{"compound": "Mg2InPN4", "space_group": "Pmn21", "system": "Hg substituting for In (Hg_In), 1 in 8", "method": "HSE06", "substitution energy [eV]": 3.46}
{"compound": "V4Pt", "space_group": "R-3m", "method": "MEAM (force field)", "lowest optical phonon at the zone centre (negative if imaginary) [cm⁻¹]": 154.0}
{"compound": "L12 Pt3Sn", "space_group": "Pm-3m", "method": "r2SCAN+SOC", "volume [Å³/atom]": 16.3, "measured": "volume 16.00 Å³/atom (diffraction)"}
{"compound": "Pd2SiGeSe6", "space_group": "Cm", "method": "r2SCAN+rVV10", "energy of formation [eV/atom]": -0.40}
{"compound": "MgPd3P", "space_group": "P21/m", "method": "HSE06", "theoretical band gap [eV]": 0.00}
{"compound": "Ir6NiGa5(001) surface", "space_group": "Immm", "system": "12.7 Å film", "method": "PBEsol", "surface energy [J/m2]": 1.56}
{"compound": "RbCaCl3", "space_group": "R3c", "system": "(11-20) surface, 11.3 Å film", "method": "PBEsol", "theoretical smallest direct gap [eV]": 4.893}
{"compound": "Ti4PdPt3", "space_group": "Fmm2", "method": "EAM (force field)", "shear modulus (Hill average) [GPa]": 35.76, "Young's modulus (Hill average) [GPa]": 99.74, "highest zone-centre vibration of the computed cell [cm⁻¹]": 283.3, "energy of mixing from TiPt and TiPd in the Pmma structure [meV/atom]": 9.623, "Poisson's ratio (Hill average)": 0.395, "longitudinal speed of sound in a polycrystal [km/s]": 4.272}
{"compound": "B2 PdAl", "space_group": "Pm-3m", "system": "Bi substituting for Pd (Bi_Pd), 1 in 16", "method": "MS-PBEl", "remark": "doubtful: it includes the strain energy of another functional's geometry", "substitution energy [eV]": 4.22}
{"compound": "GaAl6P3As4", "space_group": "Imm2", "method": "r2SCAN", "lattice constant a [Å]": 3.953, "lattice constant b [Å]": 3.953, "lattice constant c [Å]": 39.09}
{"compound": "Ba3Ti2SnO9", "space_group": "P-3m1", "method": "DD-r2SCANH", "theoretical widest gap near the Fermi level [eV]": 4.403, "theoretical gap between filled and empty levels [eV]": 4.403}
{"compound": "CaI2", "space_group": "R-3m", "method": "HSE06+D3", "theoretical smallest direct gap [eV]": 5.238}
{"compound": "W2Mo3S6Se4", "space_group": "Cm", "system": "nanosheet, 1 layer", "method": "EV93", "electron affinity [eV]": 3.56}
{"compound": "AgCuAlInTe4", "space_group": "I-4", "method": "PBEsol", "shear modulus (Hill average) [GPa]": 18.97, "Young's modulus (Hill average) [GPa]": 50.61, "energy of mixing from AgCuAl2Te4 and AgCuIn2Te4 in the I-42m structure [meV/atom]": -2.233, "Poisson's ratio (Hill average)": 0.334, "longitudinal speed of sound in a polycrystal [km/s]": 3.641, "transverse speed of sound in a polycrystal [km/s]": 1.816}
{"compound": "Nb2Mn3Pt", "space_group": "R-3m", "system": "neutral Pt on the Nb site (Pt_Nb), 24-atom cell", "method": "PBEsol", "density of states within about 0.4 eV of the Fermi level [states/eV per atom]": 1.138}
{"compound": "SrW6S8", "space_group": "R-3", "method": "PBEsol", "volume [Å³/atom]": 18.4}